Computed values

At the HSE06@PBE level, ilmenite-type MgSnO3 (R-3) shows a calculated smallest valence-to-conduction band gap at the same k-point of 4.604 eV. At the MACE-MPA-0+D3(BJ) (machine-learned potential) level, HfSSe (P2/m) (-1.5% biaxial strain in the (100) plane) shows an E(ε) − E(0) of 5.157 meV atom⁻¹ and a mean biaxial stress (tension positive) of -2.514 GPa. According to GGA-PBE, O3PbZr (Pm-3m, No. 221) (lattice parameters set to PbTiO3 values) has an electron band mass of 0.25 mₑ. At the DFT-LDA level, Ga4P3N (P-43m) shows a formation energy of -0.37 eV per atom. According to HSE06@PBE, Ge2HfN4O2Si (P1, No. 1) (+2% [010] uniaxial strain) has a calculated smallest valence-to-conduction band gap at the same k-point of 4.118 eV. According to GGA-PBEsol, gamma-Fe2SiO4 (Fd-3m) has a formation energy of -1.70 eV per atom. When it is measured, the formation enthalpy is -1472 kJ/mol, or -2.179 eV/atom (298.15 K). At the GGA-PBEsol level, LuO3Y (P3m1, No. 156) (under biaxial strain of +1.5% in the (0001) plane) shows a harmonic mean of the directional hole effective masses of 0.868 mₑ. According to r2SCAN+rVV10, NiPbTh (P-62m, No. 189) has a volume of 22.4 Å³ per atom. According to SevenNet-l3i5 (machine-learned potential), Fe3RuPtNi (P4mm) (remark: not the ground state) has an elastic stiffness c11 of 198.2 GPa, an elastic stiffness c12 of 248.4 GPa, an elastic stiffness c13 of 199.0 GPa, an elastic stiffness c33 of 384.6 GPa and an elastic stiffness c44 of 92.52 GPa. At the PET-OMAD-S (machine-learned potential) level, As2In3Sb (Cm, No. 8) (Cm site ordering, fraction of unlike pairs = 44%) shows a formation energy of -0.14 eV per atom. At the GGA-PBEsol level, HfN4Nb2Ti (P2/m, No. 10) (+0.5% [001] uniaxial strain) shows a volume of 10.5 Å³ per atom. At the GGA-PBEsol level, InAlBi2 (R3m) (on the lattice of InAlSb2) shows a polycrystalline shear modulus in the Voigt-Reuss-Hill approximation of 17.16 GPa, a Young's modulus (Voigt–Reuss–Hill average) of 46.83 GPa, an elastic stiffness c11 of 83.90 GPa, an elastic stiffness c12 of 47.57 GPa, an elastic stiffness c13 of 41.69 GPa and an elastic stiffness c33 of 89.83 GPa. At the MACE-MPA-0 (machine-learned potential) level, Hf3Si3W2 (P6_3/mcm, No. 193) shows a bulk modulus B of 198 GPa. According to GGA-PBEsol, K2TaPO6 (Fm-3m) has a D_calc of 6.109 g/cm^3, an average nearest-neighbour interatomic distance of 1.950 Å, a unit-cell edge length a of 7.488 Å and an average distance from the P site to its 6 nearest neighbors of 1.742 Å. At the HSE06@PBE level, O6Pb2SnZr (P4mm, No. 99) shows a calculated smallest valence-to-conduction band gap at the same k-point of 3.711 eV. At the GGA-PBE level, Hf2Zr3TiN6 (Cm) (+0.5% biaxial strain in the (001) plane) shows a calculated band gap of 0.00 eV. According to rVV10, alpha-GeTe (R3m) has an elastic stiffness c33 of 36.82 GPa, an elastic stiffness c44 of 22.81 GPa, a polycrystalline Poisson's ratio ν (Hill average) of 0.237, a longitudinal acoustic velocity (polycrystalline average) of 3.301 km s⁻¹, a S-wave velocity of the polycrystalline material of 1.939 km s⁻¹ and an elastic-constant Debye temperature T_D of 207.4 K. Measurements on it find a Poisson's ratio of 0.27 (resonant ultrasound spectroscopy at room temperature), a longitudinal speed of sound of 3.3 km/s (polycrystal, resonant ultrasound spectroscopy), a transverse speed of sound of 1.959 km/s (rhombohedral, ceramic, 300 K, ultrasonic flaw detector) and a Debye temperature of 166 K (calorimetric, from liquid-helium-range heat capacity). According to DFT-LDA, beta-O8P2Pb3 (R-3m, No. 166) has a volume of 12.8 Å³ per atom. In the lab, O8P2Pb3 (C2/c) shows a volume of 15.05 Å³/atom (diffraction). According to GGA-PBEsol, O3-NaScO2 (R-3m) (+3% biaxial strain in the (0001) plane) has an ε(0) of 20.2. According to GGA-PBE, monoclinic Ba2BiO6Sb has a volume of 16.1 Å³ per atom. When it is measured, the volume is 15.54 Å³/atom (diffraction). At the GGA-PBEsol level, K2AuAs (Cmcm) shows a calculated band gap of 0.91 eV. According to GGA-PBEsol, MgO8W2Zn (P2, No. 3) (under biaxial strain of +2% in the (001) plane) has a harmonic mean of the directional hole effective masses of 2.401 mₑ. At the GGA-PBE level, O5Ta2 (Pmm2, No. 25) (under biaxial strain of +2% in the (001) plane) shows a maximum distance from O to its first-shell neighbors of 2.131 Å and an out-of-plane strain normal to (001) of -1.083 %. According to HSE, Li4TiCO6 (C2) has a calculated band gap of 6.08 eV. At the r2SCAN+rVV10 level, CuMnSb (F-43m) (remark: not the ground state) shows a net magnetization of 1.56 Bohr magnetons per atom. According to AM05, GeSi12Sn (R3m, No. 160) has a calculated band gap of 0.00 eV. At the PET-OMAD-S (machine-learned potential) level, AlGaHf2 (Cmmm, No. 65) (remark: without LO-TO splitting) shows a highest phonon wavenumber at q = 0 (without LO–TO splitting) of 315 1/cm. According to DFT-LDA, Cu2O (Pn-3m) has a calculated band gap of 0.46 eV. As measured, it has a band gap of 2.1 eV (cuprite). According to LDA (VWN), AgCu3Pt (R3m, No. 160) (+3.6% biaxial strain parallel to (11-20), zero out-of-plane strain) has a calculated band gap of 0.00 eV. According to AM05, Zn3InGaO6 (R3m) has a calculated band gap of 1.09 eV. In the lab, Zn3InGaO6 (amorphous) shows an optical gap of 2.95 eV (298 K, nominal target composition, film Zn content differs, Tauc plot). According to PET-OMat-S (machine-learned potential), Al3MoNiPt (Amm2, No. 38) has a formation energy of -0.57 eV per atom. According to GGA-PBEsol, AgAsK2 (P6_3/mmc, No. 194) has a volume of 28.0 Å³ per atom. Experimentally, AgAsK2 (C2221) has a volume of 29.86 Å³/atom (diffraction).